Calculated properties

half-Heusler TiNiSn by r²SCAN → longitudinal speed of sound 5.74 km/s, transverse speed of sound 3.25 km/s, Debye temperature 416 K; vs lab value: Debye temperature 417 K (calorimetric, low-temperature specific heat)
Nb in Im3̄m by AM05 → longitudinal speed of sound 5.04 km/s, transverse speed of sound 1.88 km/s, Debye temperature 238 K; vs lab value: longitudinal speed of sound 4.92 km/s (polycrystal, 293 K), transverse speed of sound 2.092 km/s (293 K), Debye temperature 265 K (calorimetric, fit at T near theta/2)
fcc Ir in Fm3̄m by r2SCAN+D3 → longitudinal speed of sound 5.64 km/s, transverse speed of sound 3.30 km/s, Debye temperature 451 K; vs lab value: longitudinal speed of sound 5.416 km/s (cubic, 0 K), transverse speed of sound 3050 m/s (fcc), Debye temperature 420 K (low-temperature value)
marcasite-type RuSb₂ in Pnnm by PBE+D3 → longitudinal speed of sound 5.15 km/s, transverse speed of sound 3.04 km/s, Debye temperature 358 K; vs lab value: Debye temperature 359 K (single crystal, calorimetric, specific heat)
spinel CdCr₂Se₄ by revTPSS → longitudinal speed of sound 4.28 km/s, transverse speed of sound 2.08 km/s, Debye temperature 245 K; vs lab value: Debye temperature 237 K (polycrystal, calorimetric, low-temperature heat capacity)
B1 HfN by AM05 → longitudinal speed of sound 6.06 km/s, transverse speed of sound 3.45 km/s, Debye temperature 500 K; vs lab value: Debye temperature 421 K (B1, calorimetric, computed per mole of metal atoms only, low-temperature specific heat)
body-centered cubic Mo by r²SCAN → longitudinal speed of sound 6.58 km/s, transverse speed of sound 3.51 km/s, Debye temperature 465 K; vs lab value: longitudinal speed of sound 6286 m/s, transverse speed of sound 3505 m/s, or 3.505 km/s (293 K), Debye temperature 474 K (from the elastic constants, on a single crystal)
corundum-type Ti₂O₃ in R3̄c by MS2 → longitudinal speed of sound 8.75 km/s, transverse speed of sound 4.52 km/s, Debye temperature 691 K; vs lab value: longitudinal speed of sound 8.535 km/s (α-Al2O3 type, 296 K, Hill average of single-crystal constants, ultrasonic pulse), transverse speed of sound 4.529 km/s (α-Al2O3 type, 300 K, Hill average of single-crystal constants, ultrasonic pulse), Debye temperature 689.6 K (α-Al2O3 type (trigonal), single crystal, 300 K, from elastic constants, from Hill average moduli, ultrasonic pulse)
cubic PbF₂ by MS2 → longitudinal speed of sound 3.70 km/s, transverse speed of sound 1.73 km/s, Debye temperature 225 K; vs lab value: longitudinal speed of sound 3.431 km/s (fluorite, 300 K, Hill average of single-crystal elastic constants, ultrasonic pulse), transverse speed of sound 1.7 km/s (fluorite, single crystal, 298 K, Hill average of single-crystal constants, resonance), Debye temperature 225 K (cubic, single crystal)
L12 ZrRh₃ by OFR2 → longitudinal speed of sound 6.01 km/s, transverse speed of sound 3.34 km/s, Debye temperature 447 K; vs lab value: Debye temperature 436 K (calorimetric)
intermetallic TiRh₃ in Pm3̄m by SCAN → longitudinal speed of sound 6.53 km/s, transverse speed of sound 3.69 km/s, Debye temperature 506 K; vs lab value: Debye temperature 526 K (calorimetric)
Mo2BC in Cmcm by rVV10 → longitudinal speed of sound 8.05 km/s, transverse speed of sound 4.62 km/s, Debye temperature 693 K; vs lab value: Debye temperature 529 K (orthorhombic, calorimetric, counted per Mo atom only)